Li3BO3 (lithium orthoborate) (P-1); DFT (r2SCAN); formation energy: -2.4 eV per atom
Cu2Ge2Th (I4/mmm); DFT (r2SCAN); net magnetic moment μ: 0.0 μB per atom
BaBrSb (Pnma); r²SCAN+rVV10; average volume per atom: 34 A^3/atom
EuGeSi (P-3m1); DFT (r2SCAN); maximum local moment m_max: 6.77 μ_B; J_s: 0.00 T; Fermi-level spin polarization magnitude: 0.0 %; energy of the lowest non-ferromagnetic order relative to the ferromagnetic state: -17 meV per magnetic atom
F3GaV (R3m); r²SCAN+U; formation energy: -2.4 eV per atom
GaLaZn (Pnma); DFT (r2SCAN); mass per unit volume: 6.74 g/cm³; energy above the convex hull of competing phases: 6 meV/atom; crystal binding energy relative to isolated atoms: 3.37 eV per atom; Fermi-level density of states: 0.32 per eV per atom
Na2O5PY (P4/nmm); DFT (r2SCAN); formation energy: -2.8 eV per atom
F5Li2Pd (I4/m); DFT (r2SCAN); average volume per atom: 12 A^3/atom
LiMg2PS (P3m1); DFT (r2SCAN); calculated band gap: 2.4 eV
CeFe8Ni4 (I4/mmm); DFT (r2SCAN); maximum local moment m_max: 2.93 μ_B; J_s: 1.66 T; Fermi-level spin polarization magnitude: 43 %
Rh2SbSc (Fm-3m); DFT (r2SCAN); net magnetic moment μ: 0.0 μB per atom
MoTe2 (molybdenum ditelluride) (P3m1); r²SCAN+D4; average volume per atom: 26 A^3/atom [lab value: MoTe2 (P63/mmc): volume = 24.96 Å³/atom (diffraction)]